crystal; symmetry; system; method; calculated smallest direct gap [eV]; experiment
wurtzite zinc selenide; P63mc, hexagonal; -0.5% [0001] uniaxial strain; HSE06@PBE; 2.461; unstrained ZnSe (wurtzite, P63mc): band gap = 2.8 eV (0 K, direct)
orthorhombic SnHfS4; Pmmn, orthorhombic; -; HSE06@PBE; 1.761; -
tetragonal gallium phosphate; I-4, tetragonal; using the AlPO4 cell parameters; PBE; 4.764; unstrained GaPO4 (P3121): band gap = 7.1 eV
rhombohedral yttria; R-3c, rhombohedral; -; GLLB-SC; 8.261; Y2O3 (Ia-3): band gap = 5.6 eV (approximate value)
monoclinic Al3GaIn2P6; Cm, monoclinic; -2% [010] uniaxial strain; HSE06@PBE; 2.197; -
Mg3HgO4; Cmmm; -1.5% biaxial strain in the (100) plane; HSE06@PBE; 2.507; -
rhombohedral Zn3GeO4; R3m, rhombohedral; under biaxial strain of -0.5% in the (0001) plane; rev-vdW-DF2; 0.809; -
rhombohedral Zn3Mg2O5; R3m, rhombohedral; -; PBE; 1.343; Zn0.6Mg0.4O (alloy, wurtzite, P63mc): optical gap = 4.35 eV (film, 298 K, direct-gap plot, excitonic edge, barrier layer, optical transmittance)
zinc-blende ZnS; F-43m; -1.5% biaxial strain in the (001) plane; HSE06@PBE; 3.417; unstrained ZnS (sphalerite, F-43m): band gap = 3.6 eV
tetragonal Ti2SrPbO6; P4mm, tetragonal; -; PBE+U; 2.789; -
Pb3Zr2O7; I4/mmm; -; r2SCAN; 2.468; -
YScN2; P4/mmm; +3.6% shear strain between [001] and [110]; PBE0; 1.621; -